Calculated properties

bismuth sulfide bromide (100) in No. 62 / r2SCAN+rVV10 / ionisation energy: 6.99 eV
bowieite (rhodium sesquisulfide) / DFT (r2SCAN) / enthalpy of formation: -0.63 eV per atom; vs experimental value: formation enthalpy = -260 kJ/mol (298 K, thermochemical tables)
Au1 La1 (101) in No. 62 / DFT (PBE) / electron work function: 2.43 eV
+0.5%-strained Ge(111) with a mixed 2:1 P/Cl termination / VASP (PBE) / E_grafting: 0.313 eV per site / E_vac − E_VBM: 5.59 eV / surface electron affinity: 5.53 eV
SnS doped to 10^19.58 cm⁻³ with sodium and grown at 520 °C with the anion chemical potential a fraction 1 of the way from the anion-poor to the anion-rich limit / our DFT code (r2SCAN) (remark: in holes, at the solubility limit) / doping limit in cm⁻³ (log10): 20.51
NaSrAs in P-62m / r2SCAN+rVV10 / enthalpy of formation: -1.07 eV per atom
N8 Ti5 Zr2 in No. 12 / DFT (r2SCAN) / mean atomic volume: 10.7 Å3/atom
K3 P3 W1 in No. 36 / r2SCAN+rVV10 / mean atomic volume: 31.1 Å3/atom
hexagonal WC in P-6m2 / r2SCAN+rVV10 / enthalpy of formation: -0.21 eV per atom; vs experimental value: formation enthalpy = -41 kJ/mol (simple hexagonal metal sublattice, 298 K)
In1 Lu3 Se6 (001) in No. 43 / r2SCAN+rVV10 / γ_surf: 0.49 J/m2
aluminium hydride in No. 167, hydrogen self-interstitial (H_i) / a hydrogen-like model (on r2SCAN's band mass) / depth of the donor charge transition level from the CBM: 0.04 eV / ionisation energy of the defect's deepest level with respect to the closer band edge: 0.04 eV
Cs1 Nb2 S4 in No. 187 / DFT (r2SCAN) / mean atomic volume: 24.8 Å3/atom
B2 La1 Rh3 in No. 191, compare: mixture / DFT-LDA / LDA equilibrium volume: 13.08 Å3/atom / LDA formation energy: -0.694 eV per atom; vs experimental value: volume = 13.63 Å³/atom (diffraction)
Ga1 H2 K1 in No. 152 / DFT (r2SCAN) / ρ: 2.53 g/cm³ / cohesive energy (E_coh): 2.35 eV per atom
Al1 Ge1 Si1 Th1 in No. 164 / DFT (r2SCAN) / enthalpy of formation: -0.42 eV per atom
H|Si4|CN at +1.5% strain with 17×10¹² holes per cm² / our DFT code (LDA, charged gate) / electric-field-induced band gap shift: -45 meV / gate bias: -1.77 V / capacitive equivalent oxide thickness (CET): 1.74 nm